Compound & Symmetry & System & Theory & Remark & Highest zone-center phonon [cm⁻¹] & lab value \\
\hline
AgAl & P-3m1 & - & PET-OMAD-S (machine-learned potential) & without LO-TO splitting & 321 & - \\
CrB-type calcium monosilicide & - & under biaxial strain of +1.6% in the (001) plane & DFT-PBEsol & without LO-TO splitting & 382 & CaSi (Cmcm): highest zone-centre phonon = 355.9 cm⁻¹ (film, micro-Raman at room temperature) \\
GaAlN2 & R-3m & - & PET-OMAD-S (machine-learned potential) & without LO-TO splitting & 665 & - \\
AlBP2 & P-4m2 & -1.5% biaxial strain in the (110) plane & DFT-PBE & without LO-TO splitting & 666 & - \\
zinc blende aluminum nitride & - & - & DFT-PBEsol & without LO-TO splitting & 652 & AlN (F-43m): highest zone-centre phonon = 646 cm⁻¹ (film, infrared spectroscopic ellipsometry) \\
RbLuTe2 & R-3m & - & DFT-PBEsol & without LO-TO splitting & 145 & - \\
cubic LaIn3 & Pm-3m & - & MACE-MPA-0 (machine-learned potential) & without LO-TO splitting & 133 & - \\
Ta2CSi & Pmm2 & - & DFT-PBEsol & without LO-TO splitting & 609 & - \\
rhombohedral Ni4GeSi3 & R3 & - & DFT-PBEsol & without LO-TO splitting & 373 & - \\
rhombohedral TaHfC2 & R-3m & - & DFT-PBEsol & without LO-TO splitting & 715 & - \\
cubic VFeSb & - & - & DFT-PBEsol & without LO-TO splitting & 283 & - \\
trigonal ScAl2N3 & P3m1 & - & DFT-PBEsol & without LO-TO splitting & 765 & - \\
tetragonal HfSiC2 & P-4m2 & - & DFT-PBE & without LO-TO splitting & 732 & - \\
sphalerite-type cadmium telluride & - & +2% (001) biaxial strain, out-of-plane dimension fixed & LAK & without LO-TO splitting & 121 & unstrained CdTe (F-43m): highest zone-centre phonon = 141 cm⁻¹ (Raman scattering) \\
tetragonal HfNbCN & I41md & - & PET-OMat-S (machine-learned potential) & without LO-TO splitting & 609 & - \\
zinc-blende CdSe & F-43m & at 3 GPa & DFT-PBEsol & without LO-TO splitting & 184 & CdSe (zincblende, F-43m) at ambient pressure: zone-centre TO phonon = 169 cm⁻¹ (300 K) \\
hexagonal Au2PdSn & P-6m2 & - & MACE-MPA-0 (machine-learned potential) & without LO-TO splitting & 151 & - \\
ZrGeO4 & I41/a & - & DFT-PBEsol & without LO-TO splitting & 764 & highest zone-centre phonon = 802 cm⁻¹ (powder, Raman spectroscopy) \\
cubic cesium hexachloroplumbate(IV) (Cs2PbCl6) & Fm-3m & under biaxial strain of +2.4% in the (001) plane & DFT-PBEsol & without LO-TO splitting & 262 & - \\
rhombohedral CsYTe2 & R-3m & - & DFT (LDA) & without LO-TO splitting & 180 & - \\
tetragonal ScYAl2N4 & P4mm & - & MACE-MPA-0+D3(BJ) (machine-learned potential) & without LO-TO splitting & 788 & - \\
trigonal CoCuAl3 & P3m1 & - & DFT-PBEsol & without LO-TO splitting & 384 & - \\
hexagonal KSnP & P63mc & constrained to the KSnAs lattice & rev-vdW-DF2 & without LO-TO splitting & 278 & - \\
rhombohedral antimony & - & +2% (0001) biaxial strain, out-of-plane dimension fixed & SevenNet-0 (machine-learned potential) & without LO-TO splitting & 131 & unstrained Sb (R-3m): highest zone-centre phonon = 155.8 cm⁻¹ (single crystal, 7 K, femtosecond pump-probe reflectivity) \\
tetragonal GaAl2N3 & I-4m2 & - & DFT-PBEsol & without LO-TO splitting & 765 & - \\
hexagonal RuMo3N4 & P-6m2 & - & MACE-MPA-0 (machine-learned potential) & without LO-TO splitting & 588 & - \\
tetragonal CdZnS2 & P-4m2 & under biaxial strain of +1.2% in the (001) plane & PBE+D3(BJ) & without LO-TO splitting & 303 & - \\
B2 LuAu & Pm-3m & - & DFT (r2SCAN) & without LO-TO splitting & 87 & - \\
rock salt tantalum carbide & - & at p = 10 GPa & DFT (r2SCAN) & without LO-TO splitting & 572 & - \\
Ti2NbCN2 & P3m1 & - & PET-OMAD-S (machine-learned potential) & without LO-TO splitting & 667 & - \\
hexagonal LiPt & P-6m2 & - & DFT-PBEsol & without LO-TO splitting & 436 & - \\
tetragonal IrPtSi2 & P4/mmm & constrained to the IrPtAl2 lattice & DFT-PBEsol & without LO-TO splitting & 372 & - \\